| Formula | Symmetry | System | Theory | Average volume per atom [A^3/atom] | experiment |
|---|---|---|---|---|---|
| CrNi5C2N2 | Cm | at 6 GPa | PBEsol | 8.3 | - |
| Ni8Mg | No. 139 | - | r²SCAN | 11.1 | - |
| Cs5KSb2 | P-6m2 | - | BEEF-vdW | 57.8 | - |
| Li2AuSb | No. 216 | - | PBEsol | 17.2 | volume 16.71 Å³/atom (diffraction) |
| Ca6SO2F6 | No. 162 | - | r2SCAN+D3(BJ) | 14.7 | - |
| Ga2AlN2P | P63mc | - | rev-vdW-DF2 | 14.2 | - |
| Au | Fm-3m | +1.2% uniaxial strain along [110] | MS1 | 16.9 | unstrained Au (Fm-3m): volume 16.96 Å³/atom (diffraction) |
| Ti4Ru6Bi2SbAs | No. 8 | -3% isotropic strain within the (001) plane | PET-MAD-S 1.6 (machine-learned potential) | 16.4 | - |